Simulation summary

MACE-MPA-0 (machine-learned potential) gives MoNi (P4/mmm, #123) (+0.8% biaxial strain in the (001) plane) (remark: without LO-TO splitting) a highest zone-center phonon frequency of 195 cm-1.

PET-OMat-S (machine-learned potential) gives CoNi3AgCd3 (P4mm, #99) (remark: without LO-TO splitting) a highest zone-center phonon frequency of 212 cm-1.

PET-OMAD-S (machine-learned potential) gives TaSi3C2Ge2 (Cm, #8) (remark: without LO-TO splitting) a highest zone-center phonon frequency of 941 cm-1.

EAM (force field) gives NiCu3 (Pm-3m, #221) (remark: without LO-TO splitting) a highest zone-center phonon frequency of 289 cm-1.

PET-MAD-S 1.6 (machine-learned potential) predicts that TaPbS2 (P63/mmc) (remark: without LO-TO splitting) has a highest zone-center phonon frequency of 371 cm-1.

Stillinger-Weber (force field) predicts that Hg2ZnTe3 (Imm2, #44) (+1.5% biaxial strain in the (010) plane) (remark: without LO-TO splitting) has a highest zone-center phonon frequency of 255 cm-1.

GFN1-xTB (tight binding) predicts that InAl5As6 (Pmm2, #25) (remark: without LO-TO splitting) has a highest zone-center phonon frequency of 371 cm-1.

PBEsol predicts that tetragonal lanthanum oxyfluoride (remark: without LO-TO splitting) has a highest zone-center phonon frequency of 488 cm-1.

Experimentally, WSe2 (P63/mmc) at ambient pressure has a highest zone-centre phonon of 310 cm⁻¹ (resonant Raman scattering). optB86b-vdW predicts that 2H-WSe2 (P63/mmc) (at 6 GPa) (remark: without LO-TO splitting) has a highest zone-center phonon frequency of 313 cm-1.

PBE predicts that tantalum nitride (P63mc, #186) (remark: without LO-TO splitting) has a highest zone-center phonon frequency of 638 cm-1.

PET-OMat-S (machine-learned potential) gives Mn2CoPd (P4/mmm, #123) (remark: without LO-TO splitting) a highest zone-center phonon frequency of 273 cm-1.

PBE gives SnSiO4 (Cmmm, #65) (remark: without LO-TO splitting) a highest zone-center phonon frequency of 807 cm-1.

PET-MAD-S 1.6 (machine-learned potential) predicts that In2AlP2Sb (I-4m2, #119) (remark: without LO-TO splitting) has a highest zone-center phonon frequency of 383 cm-1.

PBE+D3(BJ) predicts that Nb2Mo2O11 (R-3m, #166) (remark: without LO-TO splitting) has a highest zone-center phonon frequency of 1001 cm-1.

PBE+D4 gives InGaN2 (P-4m2, #115) (+0.5% biaxial strain in the (001) plane) (remark: without LO-TO splitting) a highest zone-center phonon frequency of 606 cm-1.

Measurements on unstrained BaTiO3 (R3m) find a highest zone-centre phonon of 522 cm⁻¹ (single crystal, Raman scattering). PET-OMat-S+D3(BJ) (machine-learned potential) gives rhombohedral BaTiO3 (R3m) (+1.2% biaxial strain in the (0001) plane) (remark: without LO-TO splitting) a highest zone-center phonon frequency of 526 cm-1.